BaZnOS (Cmcm): calculated and measured properties

Band gap. Measurements give 3.9 eV (powder, diffuse reflectance). Calculations give 2.31 eV with PBE+D3, 3.35 eV with r2SCANh, 3.36 eV with mBJ, on the r2SCAN structure, 2.05 eV with LDA, 4.12 eV with PBE0, 2.69 eV with SCAN, 2.27 eV with revPBE, 2.69 eV with r2SCAN, 2.14 eV with PBEsol, 3.80 eV with G0W0@PBE, on the r2SCAN structure, 3.98 eV with G0W0@r2SCAN, plus r2SCAN's shift by spin-orbit coupling, on the r2SCAN structure, 3.54 eV with TASK, on the r2SCAN structure, 2.49 eV with r2SCAN's gap plus its shift to 300 K, by r2SCAN's harmonic phonons, and in part a learned potential's expansion of a structure that it relaxed and DFT didn't, on the r2SCAN structure and 3.98 eV with GW (G0W0@r2SCAN).

Volume. In the lab it is 19.47 Å³/atom (240 K, diffraction). Calculations give 18.89 Å³/atom with PBEsol, 19.59 Å³/atom with HSE06, 19.28 Å³/atom with r2SCAN+D3(BJ)-ATM, 20.24 Å³/atom with MACE-MPA-0 (machine-learned potential), 19.2 Å³/atom with r2SCAN+D3, 19.37 Å³/atom with revTPSS, 19.36 Å³/atom with rev-vdW-DF2, 19.94 Å³/atom with PBE, 21.27 Å³/atom with vdW-DF2, 19.56 Å³/atom with PBE0, 18.67 Å³/atom with HSE06+D3, 19.53 Å³/atom with r2SCAN, 19.1 Å³/atom with AM05 and 21.09 Å³/atom with BLYP.